First-principles data

We ran DFT (r2SCAN) on InBF4 (Pnma) and found that its heat of formation is -2.73 eV atom⁻¹. We ran r2SCAN+rVV10 on Na4CrO2F3 (P21/m) and found that its mean atomic volume is 11.0 Å^3/atom. When Th3Bi2 (I4/mmm) is calculated with r2SCAN+rVV10, the net magnetic moment μ is 0.00 μ_B/atom. When Cs4CdSe3 (P-6) is calculated with DFT (r2SCAN), the net magnetic moment μ is 0.00 μ_B/atom. We ran DFT (r2SCAN) on Li8GdCu (P4/mmm) and found that its net magnetic moment μ is 0.00 μ_B/atom. When VO2(M1) (P21/c) is calculated with r2SCAN+U+rVV10 (remark: the magnetic order is undecided), the net magnetic moment μ is 0.33 μ_B/atom. When Li2GeO3 (Cmc21) (start: r²SCAN) is calculated with G0W0 from r2SCAN, the smallest vertical quasi-particle gap at the G₀W₀ level with an r²SCAN reference is 7.12 eV and the minimum direct gap minus fundamental gap from G0W0 on top of r2SCAN is 0.03 eV. In the lab, it shows an optical gap of 6.0 eV. We ran hybrid DFT (HSE06) on Li3SCl (R3m) and found that its calculated E_g is 4.68 eV.